Simulation summary

At the BEEF-vdW level, Al2Te5 (Cmc21) shows an atomic volume of 36.1 A^3/atom.

According to hybrid DFT (HSE06), monoclinic Ca2HfZrSbP3 (Pm) (-1% biaxial strain in the (001) plane) has an atomic volume of 22.4 A^3/atom.

At the DFT (LDA) level, L12 NbZn3 (Pm-3m) shows an atomic volume of 14.2 A^3/atom. As measured, NbZn3 (Pm-3m) has a volume of 15.22 Å³/atom (diffraction).

According to vdW-DF2, monoclinic KTlIn2Cl4 (P2/m) has an atomic volume of 35.3 A^3/atom.

At the vdW-DF level, tetragonal LaRuCoB2 (I-4m2) shows an atomic volume of 15.2 A^3/atom.

According to r²SCAN50, orthorhombic CsAlSeS (Ama2) (+1% uniaxial strain along [001]) has an atomic volume of 36.1 A^3/atom.

According to DFT (LDA), cubic Sc3GaN (Pm-3m) has an atomic volume of 15.8 A^3/atom.

According to DFT (LDA), trigonal SrNiSeO6 (P312) has an atomic volume of 11.8 A^3/atom.

At the DFT-PBEsol level, monoclinic Y10PN (P2/m) (+3% biaxial strain in the (001) plane) shows an atomic volume of 28.8 A^3/atom.

At the r²SCAN+rVV10 level, tetragonal CaRhCoP2 (I-4m2) shows an atomic volume of 14.8 A^3/atom.

At the r²SCAN+rVV10 level, tetragonal LaCoSi (I4_1md) shows an atomic volume of 19.9 A^3/atom.

At the PET-OMat-S (machine-learned potential) level, rhombohedral La2SnTe (R-3m) shows an atomic volume of 35.3 A^3/atom.

According to optB88-vdW, monoclinic HgSbP (Cm) has an atomic volume of 30.4 A^3/atom.

According to DFT-PBEsol, rhombohedral MgZnSe2 (R3m) (+1.5% biaxial strain in the (0001) plane) has an atomic volume of 24.7 A^3/atom.

At the HSEsol level, orthorhombic Ti3Mo5 (Fmmm) shows an atomic volume of 15.2 A^3/atom.

According to PET-OMAD-S (machine-learned potential), tetragonal WMo2Ta (P4/mmm) has an atomic volume of 15.9 A^3/atom.

According to vdW-DF3-opt2, monoclinic HgSe (C2/m) has an atomic volume of 25.0 A^3/atom. When HgSe (F-43m) is measured, the volume is 28.15 Å³/atom (diffraction).

According to hybrid DFT (HSE06), ZnTlAlSe2STe (P1) has an atomic volume of 27.2 A^3/atom.

At the DFT (LDA) level, monoclinic Pt6SiGe3 (C2/m) (+1.6% uniaxial strain along [100]) shows an atomic volume of 15.6 A^3/atom.

According to vdW-DF-C09, cubic SrCa3O4 (Pm-3m) (+1% biaxial strain in the (001) plane) has an atomic volume of 14.8 A^3/atom.

At the DFT (r2SCAN) level, monoclinic Sr2Hf3O8 (C2/m) (at 3 GPa) shows an atomic volume of 14.8 A^3/atom.

At the PET-OMat-S (machine-learned potential) level, tetragonal MoAgZn2 (P4/mmm) shows an atomic volume of 15.4 A^3/atom.

According to BEEF-vdW, tetragonal Ta2Si (P4/nmm) has an atomic volume of 16.7 A^3/atom.

At the DFT (r2SCAN) level, trigonal Ga5AlAs6 (P3m1) shows an atomic volume of 22.8 A^3/atom.